Formula, Symmetry, Method, Result, lab value
tetragonal YRh2Zn, "P4/mmm, #123", DFT (r2SCAN), magnitude of the Zn quadrupole coupling constant 3.69 MHz; highest nuclear quadrupole resonance frequency of zinc 1.11 MHz, -
orthorhombic Sc3OsO, "Cmcm, #63", DFT (r2SCAN), Fermi-level DOS including spin-orbit effects 0.69 per eV per atom; spin-orbit-corrected cohesive energy E_coh 6.05 eV per atom, -
Rb2Cu2TiS4, P42/mcm, hybrid DFT (HSE06), computed minimum direct band gap 3.00 eV; computed band gap including spin-orbit coupling 2.63 eV, band gap = 2.19 eV (optical absorption)
tetragonal Ca2MgAu7, "P-4m2, #115", DFT (r2SCAN), product of resistivity and electron mean free path along the least favourable axis 19.4 ×10⁻¹⁶ Ω m², -
tetragonal Ba2Pt4SnGe3, "P-4m2, #115", DFT (r2SCAN), absorption cross section per unit volume of a small sphere in water from 400 to 700 nm 27 μm²/μm³; absorption cross section per unit volume of a small sphere in water from 700 to 1350 nm 5.7 μm²/μm³, -
monoclinic Ti3Nb2Si4, "P2_1/c, #14", DFT (r2SCAN), unscreened Drude plasma frequency ħω_p 1.97 eV; lowest of the three principal unscreened plasma energies 1.92 eV; lowest plasmon frequency 19.23 eV; plasmonic figure of merit −ε′/ε″ at 633 nm 0.03; percentage of solar radiation absorbed by an opaque slab 44 %; visible light transmittance of a 10 nm film 27 %, -
monoclinic C10H10ClNO, "P2_1, #4", r2SCAN+rVV10, C 2p orbital occupancy per atom 2.8; barycentre of the filled part of the C 2p band referenced to the valence band edge E_v -5.39 eV; H 1s orbital occupancy per atom 0.6; barycentre of the filled part of the H 1s band referenced to the valence band edge E_v -6.01 eV; O 2p orbital occupancy per atom 4.7; barycentre of the filled part of the O 2p band referenced to the valence band edge E_v -4.96 eV, -
cubic NiGaSn, "F-43m, #216", DFT (r2SCAN), nearest-neighbour Ni–Ga distance 2.56 Å; nearest-neighbour Ni–Sn distance 2.56 Å, -